Computed values

DFT-PBEsol run on Pd2AgSn2 (P-3m1) finished: electrical resistivity at 300 K = 11.2 uOhm cm
DFT-r2SCAN run on PdNiO2 (palladium nickel oxide) (R-3m, No. 166) finished: volume per atom = 10.6 A^3/atom
DFT-HSE06 run on Al2PAs (P3m1, No. 156), biaxially strained by +2.4% in the (0001) plane finished: volume per atom = 22.4 A^3/atom
rVV10 run on BN (P-6m2, No. 187) finished: calculated min. direct gap = 4.428 eV; vs lab value: BN (hexagonal (h-BN), P63/mmc): smallest direct gap 6.4 eV (film, 300 K, photocurrent spectroscopy)
MACE-MPA-0 (machine-learned potential) run on BaLaCuS4 (I4mm) finished: volume per atom = 22.8 A^3/atom
DFT-PBEsol run on Ag2ScInBr6 (silver scandium indium bromide) (R3, No. 146) finished: hole conductivity effective mass (directional harmonic mean) = 1.094 m_e, VRH shear modulus G = 6.44 GPa, Hill-averaged Young's modulus = 18.01 GPa, elastic stiffness coefficient c11 = 38.05 GPa, elastic stiffness coefficient c12 = 24.89 GPa
DFT-PBEsol run on CdMn4Se4Te (Cm), on the lattice of CdZn4Se4Te finished: magnetization M = 1.91 μB/atom
DFT-HSE06 run on CdZn5S4Se2 (P3m1, No. 156), +2.25% shear deformation between [11-20] and [1-100] finished: lowest q = 0 optical phonon frequency ν_opt (minus sign if imaginary) = 30.74 cm^-1